Calculated properties

## δ-Ga₂O₃, at 20 GPa
PBE0@PBE results
calculated smallest direct gap: 5.523 eV
expt.: Ga2O3 (β, C2/m) at ambient pressure: smallest direct gap 4.9 eV (ARPES)

## MgSnN2 (P3m1)
HSE results
calculated smallest direct gap: 0.720 eV
expt.: MgSnN2 (alloy, Fm-3m): band gap 2.3 eV

## tetragonal HfO₂, +2% biaxial strain in the (001) plane
GGA-PBEsol results
a-axis length: 3.623 Å
lattice constant c: 5.093 Å
calculated density: 10.46 g/cm^3
mean NN distance: 2.077 Å
d_min(O–first shell): 2.077 Å
d_max from O to its first coordination shell: 2.077 Å
expt.: unstrained HfO2 (phase not stated): density 10.2 g/cm³

## LiNbO2 (P63/mmc), -0.5% biaxial strain in the (0001) plane
GGA-PBE results
energy relative to the unstrained structure: 0.929 meV/atom
avg. in-plane stress (+ = tension): -2.626 GPa

## kappa-Fe3AlC (Pm-3m)
LDA results
remark: doubtful
enthalpy of formation: -0.30 eV per atom

## zirconium titanium nitride (ZrTi₄N₅) (I4/m, #87), -4.5% uniaxial strain along [100], other dimensions held
GGA-PBEsol results
mean NN distance: 2.029 Å
d_min(N–first shell): 1.986 Å
d_max from N to its first coordination shell: 2.191 Å

## orthorhombic GeS (Pnma, #62)
rVV10 results
shear modulus (VRH average): 18.97 GPa
Hill Young's modulus E_H: 47.14 GPa
polycrystalline Poisson's ratio ν (Hill average): 0.242

## copper oxide (CuO) (P4₂/mmc, #131)
LDA results
cell volume per atom: 10.5 Å³/atom
expt.: CuO (C2/c): volume 10.13 Å³/atom (diffraction)

## cubic ZrN
GGA-PBE results
remark: doubtful
cell volume per atom: 12.1 Å³/atom
expt.: volume 11.99 Å³/atom (diffraction)

## titanium manganese silicide (TiMnSi₂) (P2₁, #4), +0.5% uniaxial strain along [001]
GGA-PBEsol results
cell volume per atom: 12.9 Å³/atom

## PtPd2NiSi4 (P4mm)
r²SCAN results
remark: doubtful: it includes the strain energy of another functional's geometry
enthalpy of formation: -0.46 eV per atom

## magnesium cadmium zinc telluride (MgCd₂ZnTe₄) (I4̄, #82), +0.5% biaxial strain in the (001) plane
HSE06@PBE results
calculated VBM–CBM gap: 1.77 eV

## cobalt magnesium germanide (Co₄MgGe) (P6̄m2, #187)
GGA-PBE results
magnetic moment: 0.65 Bohr magnetons per atom

## In₂SeS (P3m1, #156), at 1.5 GPa
PBE+D3(BJ) results
wavenumber of the lowest-lying optical phonon at the Brillouin zone centre (negative if imaginary): 28.07 cm-1

## Sn₂S₃Se, 2D form
rSCAN results
remark: doubtful: the cells may differ in a second way, such as a distortion that only some of them made, so their differences needn't come from the stated change
electron affinity (EA): 5.47 eV

## intermetallic Fe₂Co₃Ni₃ (P4mm, #99)
MACE-MPA-0 (machine-learned potential) results
wavenumber of the lowest-lying optical phonon at the Brillouin zone centre (negative if imaginary): 133.4 cm-1

## Ni2PbAs (Pnma)
GGA-PBE results
calculated k-mesh bandgap (can be wider than the actual bandgap, values under 0.1 eV given as 0): 0.00 eV

## strontium calcium fluoride (SrCaF₄) (P4/nmm, #129)
GGA-PBEsol results
cell volume per atom: 14.5 Å³/atom

## tetragonal perovskite BaTiO₃, +1% biaxial strain in the (110) plane
GW (G₀W₀@PBE) results
calculated smallest direct gap: 3.832 eV
expt.: unstrained BaTiO3 (tetragonal, P4mm): smallest direct gap 3.13 eV (single crystal, 298 K, from k^2 extrapolation, optical absorption edge)

## rocksalt SrO
LDA results
hole effective mass (harmonic mean over directions): 0.823 m_e

## Cs2LiAsI6 (P4/mmm), +2% biaxial strain in the (001) plane
GGA-PBEsol results
out-of-plane strain ε_⊥ for the (001) orientation: -1.523 %

## SnGeSeTe (Pmn2₁, #31), -1% uniaxial strain along [001]
rev-vdW-DF2 results
a-axis length: 4.221 Å
b: 11.85 Å
lattice constant c: 4.426 Å
calculated density: 5.968 g/cm^3
mean NN distance: 2.762 Å
d_min(Sn–first shell): 2.758 Å

## scandium gallium aluminum sulfide (ScGaAl₂S₆) (R3, #146)
PET-MAD-S 1.6 (machine-learned potential) results
wavenumber of the lowest-lying optical phonon at the Brillouin zone centre (negative if imaginary): 99.77 cm-1

## Zr2I3Br3 (Pm), at 1 GPa
PBE+D3(BJ) results
a-axis length: 6.661 Å
b: 6.257 Å
lattice constant c: 6.886 Å
calculated density: 5.257 g/cm^3
mean NN distance: 2.764 Å
d_min(I–first shell): 2.876 Å

## LaCoO3 (Imma), spins ferromagnetic
PBE+U results
magnetic moment: 0.72 Bohr magnetons per atom
expt.: LaCoO3 (phase not stated): saturation moment per atom 0.14 μB (epitaxial film under tensile strain)

## Ti4C3N (Pm-3m)
GGA-PBEsol results
enthalpy of formation: -1.21 eV per atom

## Bi₃InSeSTe₄, 2D form
LDA results
remark: doubtful
electron affinity (EA): 4.77 eV

## barium bismuth oxide (Ba₂Bi₂O₅) (P2₁/c, #14)
WC results
remark: doubtful: it includes the strain energy of another functional's geometry
enthalpy of formation: -1.98 eV per atom

## AgAsF₄ (Cmmm, #65)
PET-MAD-S 1.6 (machine-learned potential) results
remark: without LO-TO splitting
top zone-centre optical mode: 465 cm-1

## Ga₂ScBN₄ (Cm, #8)
GGA-PBEsol results
cell volume per atom: 10.5 Å³/atom

## indium zinc germanide (In₂ZnGe) (Cmcm, #63)
SevenNet-0 (machine-learned potential) results
remark: doubtful: it relaxed to a cell whose proportions differ from the given one's by over 8%
wavenumber of the lowest-lying optical phonon at the Brillouin zone centre (negative if imaginary): -32.50 cm-1

## lanthanum iron silicide (LaFeSi) (P4/nmm, #129), -3% uniaxial strain along [001]
GGA-PBEsol results
remark: without LO-TO splitting
top zone-centre optical mode: 384 cm-1